Computed values

| Crystal | Space group | System | Functional | Remark | Volume [Å³/atom] | lab value |
|---|---|---|---|---|---|---|
| LiAlSnS4 | I-4 | - | DFT-HSE06 | - | 23.5 | - |
| RhAl3S6 | R-3 | -0.8% uniaxial strain along [0001] | r²SCAN+SOC | - | 17.5 | - |
| ScCoIr2B2 | Cccm | (010) biaxial strain, ε = -1% | DFT-r2SCAN | - | 11.9 | - |
| zinc-blende AlSb | - | (111) biaxial strain, ε = +1% | PBEsol+SOC | - | 29.8 | unstrained AlSb (F-43m): volume 28.86 Å³/atom (diffraction) |
| Al5P4As | I-4m2 | - | DFT-r2SCAN | - | 20.9 | - |
| BaAl2H2 | P-3m1 | - | HSEsol | - | 17.8 | - |
| Cd3HgSe4 | P-43m | - | PET-MAD-S 1.6 (machine-learned potential) | - | 29.1 | - |
| Ag3VO4 | Imm2 | - | DFT (LDA) | - | 13.4 | Ag3VO4 (C2/c): volume 14.58 Å³/atom (100 K, diffraction) |
| SnSi2Ge | Cm | - | DFT-r2SCAN | - | 24.1 | - |
| CuScO2 | C2/m | - | DFT (LDA) | - | 12.1 | CuScO2 (P63/mmc): volume 12.78 Å³/atom (11 K, diffraction) |
| InGa3N4 | P-43m | +2% uniaxial strain along [110] | GFN1-xTB (tight binding) | - | 13.9 | - |
| Mg3GeO | Pm-3m | - | MACE-MPA-0 (machine-learned potential) | - | 15.6 | - |
| V2Ir3Al | P4/mmm | - | HISS | - | 13.3 | - |
| Bi2OS2 | P4/nmm | (001) biaxial strain, ε = +1% | PET-MAD-S 1.6+D3(BJ) (machine-learned potential) | - | 21.9 | - |
| Hg3As2I2 | C2/m | - | r²SCAN+D3(BJ)+SOC | - | 31.0 | - |
| B20 CoSi | P213 | +2.4% [110] uniaxial strain | HSE12s | - | 10.3 | - |
| Tl2HSeBr | P21/m | - | MACE-MPA-0 (machine-learned potential) | doubtful: it relaxed to a cell whose proportions differ from the given one's by over 8% | 31.0 | - |
| AlTe | R3m | - | DFT (LDA) | - | 30.0 | - |
| hexagonal FeGe | P6/mmm | -1.2% [1-100] uniaxial strain | DFT-PBEsol | - | 13.7 | unstrained FeGe (P213): volume 12.89 Å³/atom (diffraction) |
| InAlN2 | P3m1 | - | LAK | - | 13.3 | - |
| BiS2 | C2/c | - | PET-OMat-S (machine-learned potential) | - | 25.8 | - |
| zinc-blende BP | - | - | PBE0 | - | 11.5 | volume 11.68 Å³/atom (diffraction) |
| rhombohedral KNbO3 | - | - | HISS | - | 12.7 | KNbO3 (P4mm): volume 12.98 Å³/atom (diffraction) |
| YN | P63/mmc | - | DFT-PBEsol | - | 16.8 | YN (Fm-3m): volume 14.50 Å³/atom (diffraction) |